DFT results

[r2SCAN] BaMg₄Zn₂ [Cmmm]: Im ε_inter at ħω = 3 eV = 6.5, Im ε_inter at ħω = 5 eV = 1.7
[r²SCAN+rVV10] C20H10Cl2N2O2 [P-1]: atomic volume = 9.8 Å3/atom [observed: volume = 10.18 Å³/atom (93 K, diffraction)]
[r2SCAN] Ni₃B [Pnma]: elastic constant C44 = 81.7 GPa, elastic constant C55 = 104 GPa, elastic constant C66 = 146 GPa
[r²SCAN+rVV10] C3H10CaCl2N2O4 [P-1]: hole eff. mass (10° from c) = 5.2 mₑ, hole mass m_h at 4 degrees from [11̄0] = 8.9 mₑ, hole mass m_h at 25 degrees from [110] = 29 mₑ
[r2SCAN] Ca₂YHfP₄ [P2/m]: Im ε_inter at ħω = 3 eV = 5.4, Im ε_inter at ħω = 5 eV = 9.3
[r2SCAN] zabuyelite (Li₂CO₃): average Bader volume of Li = 3.1 Å3, average Bader volume of C = 2.9 Å3, average Bader volume of O = 16.2 Å3
[HSE06] KPb₂F₅ [Cmcm]: theoretical minimum direct band gap = 4.97 eV, theoretical energy gap including spin-orbit interaction = 4.58 eV, theoretical spin-orbit-corrected direct band-gap energy = 4.59 eV
[r2SCAN] YPt₃B [P4mm]: Y 4d projected DOS at the Fermi level (states/eV per Y atom) = 0.19, Pt 5d projected DOS at the Fermi level (states/eV per Pt atom) = 0.087, B 2p projected DOS at the Fermi level (states/eV per B atom) = 0.12